DFT results

Mg4Zn5V6O24 (space group #82) was studied in HSE06 hybrid DFT, where its average volume per atom equals 11.5 A^3/atom.

YMg7Al13C14 (space group #1) was studied in r2SCANh, where its average volume per atom equals 11.7 A^3/atom.

AuSbS2 (space group C2/c) was studied in r2SCAN meta-GGA, where its average volume per atom equals 27.3 A^3/atom.

Within r2SCAN meta-GGA, Hg2Si3O8 (space group P21/c) is found to have an average volume per atom of 17.5 A^3/atom.

PaGeTe (space group #139) was studied in r2SCAN+rVV10, where its average volume per atom equals 24.8 A^3/atom.

CsTeO2F (space group #8) was studied in r2SCAN+rVV10, where its average volume per atom equals 20.3 A^3/atom.

Within r2SCAN+rVV10, ZrSnGe2Se6 (space group P312) is found to have an average volume per atom of 26.7 A^3/atom.

Sr4CdSi7 (space group #156) was studied in r2SCAN meta-GGA, where its average volume per atom equals 24.2 A^3/atom.

Within r2SCAN+rVV10, Be4GeTe5 (space group #156) is found to have an average volume per atom of 23.6 A^3/atom.

Within r2SCAN meta-GGA, Fe7TaO12 (space group #9) is found to have an average volume per atom of 10.4 A^3/atom.

Bi2Sn3Te6 (space group #12) was studied in r2SCAN+rVV10, where its average volume per atom equals 33.9 A^3/atom.

Y3ZrO (space group #221) was studied in r2SCAN meta-GGA, where its average volume per atom equals 22.8 A^3/atom.

InGe3SbTe5 (space group #160) was studied in r2SCAN+rVV10, where its average volume per atom equals 28.6 A^3/atom.

BiCuSn3Se5 (space group #156) was studied in r2SCAN meta-GGA, where its average volume per atom equals 26.2 A^3/atom.

Within r2SCAN meta-GGA, tantalum metal (space group #191) is found to have an average volume per atom of 18.7 A^3/atom. Measurements on Ta (P-421m) find a volume of 18.41 Å³/atom (diffraction).

Sr3SnS4 (space group R3m) was studied in r2SCAN+rVV10, where its average volume per atom equals 27.0 A^3/atom.

Within r2SCAN meta-GGA, Pt2ZnGa2 (space group #164) is found to have an average volume per atom of 16.1 A^3/atom.

Within r2SCAN+U, copper(II) pyrovanadate (space group #14) is found to have an average volume per atom of 12.2 A^3/atom. When Cu2V2O7 (Fdd2) is measured, the volume is 12.67 Å³/atom (diffraction).

Within r2SCAN meta-GGA, Cs2BaPbV2O8 (space group #4) is found to have an average volume per atom of 19.2 A^3/atom.

Within r2SCAN meta-GGA, Ti3Mn4FeCo4Ge4 (space group #160) is found to have an average volume per atom of 12.1 A^3/atom.

CsCuO (space group #14) was studied in r2SCAN+U, where its average volume per atom equals 24.3 A^3/atom. Experimentally, CsCuO (Ama2) has a volume of 25.60 Å³/atom (diffraction).

Within r2SCAN meta-GGA, YCuZnAsP (space group #156) is found to have an average volume per atom of 18.6 A^3/atom.

InAs (space group Pbam) was studied in r2SCAN+rVV10, where its average volume per atom equals 28.8 A^3/atom. In experiments on InAs (F-43m), the volume is 27.79 Å³/atom (diffraction).

Within r2SCAN meta-GGA, Sr4Re6O19 (space group #164) is found to have an average volume per atom of 14.3 A^3/atom.